crystal	space group	case	functional	remark	volume [Å³ per atom]	lab value
Pt2FeZr	#12	-	DFT-HSE06	-	15.9	-
ordered In0.5Ga0.5Sb0.25As0.75	#8	-	DFT-PBEsol	-	26.8	-
Sr2HfTe4	Pbam	-	PET-OMat-S (machine-learned potential)	-	35.6	-
Cd3STeSe	#8	-	Stillinger-Weber (force field)	-	28.6	-
Sn2ZnLa	#129	-	DFT-r2SCAN	-	26.0	-
rutile SnO2	#136	-4.5% strain applied along the [110] axis	mBEEF	-	11.8	unstrained SnO2 (P42/mnm): volume 11.91 Å³/atom (diffraction)
CaSn2N2	R-3m	-	rev-vdW-DF2	-	18.3	-
PdAu2Cr	#123	-	MACE-MPA-0 (machine-learned potential)	-	16.7	-
Ta3Pd2	I4/mmm	+1% biaxial strain in the (001) plane	SevenNet-0 (machine-learned potential)	-	17.1	-
Sc3YC2	#166	-	PET-MAD-S 1.6 (machine-learned potential)	-	19.0	-
ordered Mg0.5Hg0.25Zn0.25Se	#115	-	optB88-vdW	-	26.6	-
TiSrBaSeS3	#4	-	DFT-r2SCAN	doubtful: two programs disagree under PBEsol	28.4	-